DFT results

PBE+D3(BJ) run on trigonal ordered InSe₀.₅S₀.₅ [P3̄m1, trigonal], +1% equibiaxial strain in (0001) finished: CBM effective mass = 0.09 m₀
PET-OMAD-S (machine-learned potential) run on HfZrSi4 [Pmma], -0.5% biaxial strain in the (010) plane finished: energy relative to the unstrained structure = 0.572 meV/atom, mean biaxial stress (tension positive) = -1.127 GPa
MACE-MPA-0 (machine-learned potential) run on InGaAl2O6 [Cm], +1.5% biaxial strain in the (100) plane finished: energy relative to the unstrained structure = 4.003 meV/atom, mean biaxial stress (tension positive) = 3.732 GPa
PBEsol run on Y3AlN4 [R-3m] finished: V/N = 12.8 Å³ per atom
PBE+D3(BJ) run on trigonal W₃SnS₇Se [P3m1, trigonal] finished: volumetric mass density = 7.191 g/cm³, mean nearest-neighbour (NN) spacing = 2.462 angstrom, a = 3.272 angstrom, lattice constant c = 24.24 angstrom, mean Sn-site bond distance (CN = 6) = 2.517 angstrom
PBE run on orthorhombic IrPt₇ [Cmmm, orthorhombic], -1.5% equibiaxial strain in (001) finished: electronic DOS in a window of about ±0.2 eV centered on the Fermi energy = 1.590 states/eV per atom
RPBE run on PbSi5Ge6 [P3m1], +1% uniaxial strain along [0001] finished: electronic DOS in a window of about ±0.4 eV centered on the Fermi energy = 0.126 states/eV per atom, energy relative to the unstrained structure = 0.619 meV/atom, uniaxial stress σ (positive in tension) = 0.879 GPa
LDA run on BN [P-6m2], +1.5% biaxial strain in the (0001) plane finished: calculated band-gap energy = 4.09 eV [lab value: unstrained BN (P-6m2): optical gap = 6.04 eV (deep-UV cryogenic micro-photoluminescence of the exciton)]
PBE run on rhombohedral CoBi₂GeO₆ [R3, rhombohedral], ε_biax = -2.25% in the (0001) plane, all other strains zero finished: magnetic moment = 0.30 μB per atom
PBE run on BeZnS2 [I-42d] finished: volumetric mass density = 3.362 g/cm³, mean nearest-neighbour (NN) spacing = 2.182 angstrom, a = 5.185 angstrom, lattice constant c = 10.18 angstrom, mean S-site bond distance (CN = 2) = 2.127 angstrom
r2SCAN run on bridgmanite (magnesium metasilicate), external pressure of 2.5 GPa finished: relative enthalpy ΔH vs. the Cm polymorph = -195.3 meV/atom
r2SCAN run on rhombohedral Li₂TaNbO₆ [R3̄, rhombohedral] (remark: doubtful: it includes the strain energy of another functional's geometry) finished: formation energy from the elements = -2.90 eV/atom
HSE06@PBE run on α-magnesium sulphate finished: calculated band-gap energy = 7.65 eV
LAK run on trigonal LiMo₃S₆ [P3̄m1, trigonal] (remark: doubtful: it includes the strain energy of another functional's geometry) finished: formation energy from the elements = -0.71 eV/atom
PET-OMat-S+D3(BJ) (machine-learned potential) run on VI2 [P-3m1] finished: elastic stiffness constant C44 = 9.65 GPa, Voigt-Reuss-Hill Poisson ratio ν_VRH = 0.235
PBEsol run on L21 Ni₂MnSn finished: magnetic moment = 0.99 μB per atom [lab value: saturation moment per atom = 1.05 μB (L2_1 Heusler)]
HSE06@PBE run on Si2GeO6 [C222], -1.6% biaxial strain in the (001) plane finished: calculated band-gap energy = 6.40 eV
PBEsol run on rhombohedral TaGe₂Sb [R3m, rhombohedral] finished: electronic DOS in a window of about ±0.2 eV centered on the Fermi energy = 0.545 states/eV per atom, average Fermi velocity = 3.869 10⁵ m/s
HSE06@PBE run on monoclinic HfSnGeSi₃N₈ [Pm, monoclinic], external pressure of 6 GPa finished: calculated minimum direct energy gap = 3.332 eV
non-SCC DFTB (tight binding) run on SiO2 [Ima2], -0.8% biaxial strain in the (001) plane finished: energy relative to the unstrained structure = 0.902 meV/atom, mean biaxial stress (tension positive) = -1.074 GPa
r2SCAN run on MnCoNi2 [Pmmm], -0.5% uniaxial strain along [001] finished: electronic DOS in a window of about ±0.4 eV centered on the Fermi energy = 0.880 states/eV per atom, maximum site-projected spin moment = 3.362 μ_B
PBE run on monoclinic ordered Ge₀.₅Si₀.₅O₂ [C2, monoclinic] finished: V/N = 16.1 Å³ per atom
PET-OMat-S (machine-learned potential) run on trigonal PbSi₂C₃ [P3m1, trigonal], external pressure of 6 GPa (remark: without LO-TO splitting) finished: highest-frequency Γ mode without LO–TO splitting = 887 cm-1
PBE+U run on Sr2YV3O8 [P4/mmm] finished: V/N = 13.2 Å³ per atom
HSE06@PBE run on trigonal ordered ZnS₀.₇₅Se₀.₂₅ [P3m1, trigonal] finished: calculated band-gap energy = 2.93 eV
PET-MAD-S 1.6 (machine-learned potential) run on InSrN [P42/mmc] finished: formation energy from the elements = -0.31 eV/atom
r2SCAN run on rhombohedral ordered Mg₀.₆Zn₀.₄O [R3̄m, rhombohedral], -2% [11̄00] uniaxial strain finished: calculated band-gap energy = 3.10 eV
PBE run on tetragonal Fe₂Co₃Ni₃ [P4̄m2, tetragonal] finished: a = 3.559 angstrom, lattice constant c = 6.990 angstrom, volumetric mass density = 8.712 g/cm³, mean nearest-neighbour (NN) spacing = 2.486 angstrom, shortest Ni–X distance (X in the first shell) = 2.487 angstrom, first-shell Ni bond distance (max.) = 2.517 angstrom
PET-OMat-S (machine-learned potential) run on monoclinic GeSi₂N₄ [P2₁/m, monoclinic] finished: V/N = 11.3 Å³ per atom
r2SCAN run on CdZnSSe [P3m1], -2.4% uniaxial strain along [0001] finished: minimum optical phonon frequency ω_min at the Γ point (imaginary modes negative) = 43.87 cm-1
PBEsol run on trigonal InScAl₄N₆ [P3m1, trigonal] finished: calculated minimum direct energy gap = 1.612 eV
r2SCAN run on rhombohedral Mn₂Ni₄InGa [R3̄m, rhombohedral], -3.6% [11̄00] uniaxial strain finished: magnetic moment = 1.14 μB per atom [lab value: unstrained Mn2Ni4InGa (alloy, Fm-3m): saturation moment per atom = 1.034 μB (6 K, SQUID magnetometry)]